First-principles data

| Formula | Symmetry | Case | Method | Remark | Result | measured |
|---|---|---|---|---|---|---|
| Cu₄Pd₇Ti(101̄0) | P3̄m1, trigonal | 7.4 Å thin film | MACE-MPA-0 (machine-learned potential) | - | surface formation energy 1.40 J m-2 | - |
| Zn₃Mo(111) | Pm3̄m, cubic | 4.4 Å thin film | DFT (r2SCAN) | - | average nearest-neighbor distance 2.536 angstrom; separation of the film's two opposite outermost atomic planes 2.700 angstrom; min. internuclear distance 2.526 angstrom | - |
| Zn₆AuPt₂(010) | C2/m, monoclinic | 7.6 Å thin film | hybrid DFT (HSE06) | - | calculated electronic band gap 0.00 eV | - |
| AlAg₂(010) | P2₁/m, monoclinic | 8.9 Å thin film | DFT-LDA | - | calculated electronic band gap 0.00 eV | - |
| Sn₂Gd₂O₇ | Fd3̄m, cubic | - | DFT (r2SCAN) | - | largest on-site spin moment 6.918 μ_B | ordered moment 6 μB (pyrochlore, for Gd, 0.1 K, powder neutron diffraction) |
| Mo₄V(100) | C2/m, monoclinic | 12.6 Å thin film | WC | doubtful: it includes the strain energy of another functional's geometry | surface formation energy 3.16 J m-2 | - |
| InRu₂Hf | P4/mmm, tetragonal | neutral Hf-site vacancy (VHf), simulation box of 32 atoms | MS0 | - | DOS near EF (about ±0.4 eV) 0.779 states/eV per atom | - |
| Zn₅AuCa₆(100) | Cmmm, orthorhombic | 7.7 Å thin film | DFT (r2SCAN) | - | surface formation energy 0.76 J m-2 | - |
| Ga₃Mg | I4/mmm, tetragonal | - | DFT (PBEsol) | - | DOS near EF (about ±0.4 eV) 0.348 states/eV per atom | - |
| Hg₄SSe₃ | Pmn2₁, orthorhombic | Cl atom occupying a Se lattice site (ClSe) (site 1 of 2), 1 in every 12 substituted | hybrid DFT (HSE06) | - | calculated highest occupied to lowest unoccupied eigenvalue gap 0.000 eV | - |
| Sn₄Cu₂Ni(010) | C2/m, monoclinic | 6.2 Å thin film | DFT (r2SCAN) | - | vacuum work function 4.47 eV | - |
| GeSSe | P2₁/c, monoclinic | - | rev-vdW-DF2 | - | harmonic mean of the directional hole effective masses 0.525 m₀ | - |
| B₆C | R3̄m, rhombohedral | Ga atom occupying a C lattice site (GaC), 1 in every 8 substituted | DFT (r2SCAN) | - | cell length a 5.549 angstrom; c-axis length 12.28 angstrom; average distance from the impurity site to the 3 nearest atoms 2.077 angstrom; relative variation of the volume per atom 0.836 % | - |
| NbRhAl2 | - | (110) film, about 8 Å thick (on the ordered crystal's own axes), with Cu for the outermost Al | hybrid DFT (HSE06) | - | vacuum work function 4.24 eV | - |
| PdAu4Ag3 | I4/mmm | (100) surface, 4.0 Å film | r2SCAN+SOC | - | calculated electronic band gap 0.00 eV | - |
| Y2Ir2O7 | Fd-3m | - | hybrid DFT (HSE06) | - | average volume per atom 11.8 Å3/atom | - |
| Zn₃Ni₂Hf₂ | C2/m, monoclinic | - | DFT (r2SCAN) | - | ΔHf -0.39 eV per atom | - |
| CuAg₂(001) | Fmmm, orthorhombic | 16.4 Å thin film | hybrid DFT (HSE06) | - | DOS near EF (about ±0.2 eV) 0.229 states/eV per atom | - |
| AlB2-type NbB2 | P6/mmm | - | PBEsol+DMFT | - | maximum long-time d-shell magnetic moment in the paramagnetic phase 0.000 μ_B; maximum equal-time d-shell moment 1.677 μ_B | - |
| PtCa₂P | Amm2, orthorhombic | - | DFT (PBEsol) | - | average volume per atom 22.4 Å3/atom | - |
| PbAu₂Y₂ | - | (100)-cut slab, thickness of about 8 Å, with substitution of the outermost Au by Cu | DFT (PBEsol) | - | vacuum work function 3.48 eV | - |
| RbBrF₂ | P6₃/mmc, hexagonal | Te atom occupying a Br lattice site (TeBr), 1 in every 8 substituted | DFT (PBEsol) | - | calculated maximum gap around the Fermi energy 1.243 eV; calculated highest occupied to lowest unoccupied eigenvalue gap 0.000 eV | - |
| W₇V₂(101̄0) | P3̄m1, trigonal | 7.6 Å thin film | hybrid DFT (HSE06) | - | vacuum work function 4.26 eV | - |
| CuRaB₂O₅ | C2, monoclinic | - | DD-r2SCANH | doubtful | calculated maximum gap around the Fermi energy 5.423 eV | - |
| ZnTi₂Zr₃(110) | P4/mmm, tetragonal | 8.6 Å thin film | DFT (PBEsol) | - | vacuum work function 3.95 eV | - |
| Heusler Co₂MnSi | Fm3̄m, cubic | Nb atom occupying a Si lattice site (NbSi), 1 in every 8 substituted | r2SCAN-L | - | DOS near EF (about ±0.4 eV) 0.313 states/eV per atom; degree of spin polarisation around EF 94.04 %; net magnetic moment of the simulation cell (spin only) 41 μ_B; largest on-site spin moment 3.190 μ_B | - |
| HfMoSi4 | P4/mmm | - | BEEF-vdW | - | DOS near EF (about ±0.4 eV) 0.281 states/eV per atom | - |
| alpha-WP₂ | - | Cd atom occupying a W lattice site (CdW), 1 in every 12 substituted | DFT (PBEsol) | - | substitution energy 3.59 eV | - |
| NiAg₂O₂ | R3̄m, rhombohedral | N atom occupying an O lattice site (NO), N doping level: 12.5% | mBEEF | doubtful | net magnetic moment of the simulation cell (spin only) 2.122 μ_B | - |
| AlB2-type TiB₂ | - | Sr atom occupying a Ti lattice site (SrTi), 1 in every 8 substituted | rMS-RPBEl | doubtful: it includes the strain energy of another functional's geometry | substitution energy 7.09 eV | - |
| Sn4Hg2Se3Te3 | Pm | - | SCAN+rVV10 | doubtful: it includes the strain energy of another functional's geometry | ΔHf -0.24 eV per atom | - |
| Y3Ag2Al7 | C2/m | Sn substituting for Al (6-fold site), 1 in 21 | PET-MAD-S 1.6 (machine-learned potential) | - | substitution energy 0.39 eV | - |